Computed values

* tetragonal WReO$_{6}$ (P4/mmm, no. 123): MACE-MPA-0 (machine-learned potential) (remark: without LO-TO splitting) top optical phonon 930 cm⁻¹
* orthorhombic WHfSi$_{2}$O$_{8}$ (Imm2, no. 44), under biaxial strain of +1% in the (001) plane: HSE06@PBE theoretical band gap 1.40 eV
* Ti2CoSi (F-43m): GGA-PBE Poisson's ratio (Hill average) 0.335, longitudinal speed of sound in a polycrystal 6.462 km/s, transverse speed of sound in a polycrystal 3.223 km/s, elastic Debye temperature 450.6 K
* cubic CoAl (Pm$\bar{3}$m, no. 221), constrained to the IrAl lattice: r²SCAN elastic Debye temperature 451.3 K [experiment: unstrained CoAl (Pm-3m): Debye temperature 630 K (calorimetric, adiabatic low-temperature calorimetry)]
* Ta (Im-3m), at 20 GPa: spline MEAM (force field) volume 16.8 Å³ per atom [experiment: Ta (Im-3m) at ambient pressure: volume 18.01 Å³/atom (diffraction)]
* rhombohedral ordered Ga$_{0.5}$Al$_{0.5}$P (R3m, no. 160), +3% [1$\bar{1}$00] uniaxial strain: PET-OMAD-S (machine-learned potential) volume 20.6 Å³ per atom
* trigonal CdZnSSe (P3m1, no. 156), ε$_{biax}$ = -2.25% in the (0001) plane, all other strains zero: PBE0 theoretical band gap 2.52 eV [experiment: Cd0.5Zn0.5S0.5Se0.5 (wurtzite, P63mc): band gap 2.43 eV (film, 300 K, optical transmission)]
* orthorhombic ordered Sn$_{0.2}$Si$_{0.3}$Ge$_{0.5}$ (Imm2, no. 44), +1.5% [010] uniaxial strain: GFN1-xTB (tight binding) volume 24.9 Å³ per atom